Calculated properties

(001) orthorhombic YLaGe₃ surface in Cmcm, 4.0 Å thick film
functional: DFT (PBEsol)
work function φ: 3.8 eV

UOs2 in P63/mmc
functional: r2SCAN+rVV10
cell volume per atom: 17 A^3/atom
experiment: UOs2 (Fd-3m): volume = 17.68 Å³/atom (diffraction)

orthorhombic GaZn₂NO₂ in Cmc2₁
functional: SevenNet-l3i5 (machine-learned potential)
enthalpy of formation: -1.1 eV/atom

orthorhombic SnCa₂O₄ in Pbam, tin-site zinc (ZnSn), on 1 of 4 sublattice sites
functional: r2SCAN meta-GGA
net μ_spin per cell: 2 μ_B
maximum spin magnetic moment on a single atom: 0.300 μ_B

monoclinic SnIn₂GeTe₄ in P2/m, tellurium-site bismuth (BiTe) (next to 2 Ge, 3 In and 1 Sn), 6.25% Bi substitution
functional: DFT (PBEsol)
electronic density of states near the Fermi level (within about 0.4 eV): 0.416 states/eV per atom

Zr5Pb3Se in P63/mcm, neutral Pb interstitial, 36-atom cell, from the pure elements
functional: DFT (PBEsol)
E_form: 6.0 eV

orthorhombic GaCu₂AgS₄ in Pmn2₁
functional: HSE06 hybrid DFT
calculated energy band gap: 0.0 eV

orthorhombic ZnSnSe₂ in Pmn2₁
functional: r2SCAN+rVV10
remark: doubtful: so small a gap may close between the k-points
median ħω of optical transitions: 2.751 eV